We ran anisotropic Eliashberg theory in PBEsol on Ca2Cu2Ga in Immm and found that its superconducting temperature by anisotropic Eliashberg theory is 0.0 K.

We ran anisotropic Eliashberg theory in PBEsol on BeAu in P213, No. 198 and found that its superconducting temperature by anisotropic Eliashberg theory is 3.5 K. As measured, BeAu (P213) has a superconducting temperature of 3.2 K (by electrical resistivity, on a polycrystal).

When Sc2GeB2 in Cmmm is calculated with anisotropic Eliashberg theory in PBEsol, the superconducting temperature by anisotropic Eliashberg theory is 1.1 K.

We ran anisotropic Eliashberg theory in PBEsol on L10 HgZr and found that its superconducting temperature by anisotropic Eliashberg theory is 0.8 K.

We ran anisotropic Eliashberg theory in PBEsol on Ca3Cu2N3 in I4/mmm and found that its superconducting temperature by anisotropic Eliashberg theory is 0.0 K.

When AlMoSi in Fdd2, No. 43 is calculated with anisotropic Eliashberg theory in PBEsol, the superconducting temperature by anisotropic Eliashberg theory is 0.0 K.

We ran anisotropic Eliashberg theory in PBEsol on Nb3Si2 in P4/mbm, No. 127 and found that its superconducting temperature by anisotropic Eliashberg theory is 5.4 K.

When Pb2RuHf6 in P-62m, No. 189 is calculated with anisotropic Eliashberg theory in PBEsol, the superconducting temperature by anisotropic Eliashberg theory is 2.8 K.

We ran anisotropic Eliashberg theory in PBEsol on MoSc2C2N in P63/mmc, No. 194 and found that its superconducting temperature by anisotropic Eliashberg theory is 35.6 K.

When Sn2RhCa in Cmcm, No. 63 is calculated with anisotropic Eliashberg theory in PBEsol, the superconducting temperature by anisotropic Eliashberg theory is 0.0 K.

When Hg2Mg2K in I4/mmm, No. 139 is calculated with anisotropic Eliashberg theory in PBEsol, the superconducting temperature by anisotropic Eliashberg theory is 0.4 K.

When AsTe in Fm-3m, No. 225 is calculated with anisotropic Eliashberg theory in PBEsol, the superconducting temperature by anisotropic Eliashberg theory is 7.0 K.

When RhTe2 in Pa-3 is calculated with anisotropic Eliashberg theory in PBEsol, the superconducting temperature by anisotropic Eliashberg theory is 3.7 K. In the lab, it shows a superconducting temperature of 1.51 K (C2).

We ran anisotropic Eliashberg theory in PBEsol on TcCoAlSi in F-43m and found that its superconducting temperature by anisotropic Eliashberg theory is 0.0 K.

When GaCu2Ba2 in P-3m1, No. 164 is calculated with anisotropic Eliashberg theory in PBEsol, the superconducting temperature by anisotropic Eliashberg theory is 2.5 K.

We ran anisotropic Eliashberg theory in PBEsol on Mo2ReTc in P42/mmc and found that its superconducting temperature by anisotropic Eliashberg theory is 17.7 K.

We ran anisotropic Eliashberg theory in PBEsol on LuRu2Ge2 in I4/mmm and found that its superconducting temperature by anisotropic Eliashberg theory is 0.2 K.

We ran anisotropic Eliashberg theory in PBEsol on TiP in P63/mmc, No. 194 and found that its superconducting temperature by anisotropic Eliashberg theory is 0.3 K.

When 1T-CoTe2 is calculated with anisotropic Eliashberg theory in PBEsol, the superconducting temperature by anisotropic Eliashberg theory is 0.8 K.

When AlCaLi in Imma, No. 74 is calculated with anisotropic Eliashberg theory in PBEsol, the superconducting temperature by anisotropic Eliashberg theory is 0.0 K.

When RuTi2 in I4/mmm, No. 139 is calculated with anisotropic Eliashberg theory in PBEsol, the superconducting temperature by anisotropic Eliashberg theory is 0.5 K.

We ran anisotropic Eliashberg theory in PBEsol on PbMg3O in Pm-3m, No. 221 and found that its superconducting temperature by anisotropic Eliashberg theory is 0.0 K.

We ran anisotropic Eliashberg theory in PBEsol on AgBa in Pm-3m, No. 221 and found that its superconducting temperature by anisotropic Eliashberg theory is 0.9 K.

We ran anisotropic Eliashberg theory in PBEsol on InNbHf2 in P4/mmm, No. 123 and found that its superconducting temperature by anisotropic Eliashberg theory is 3.6 K.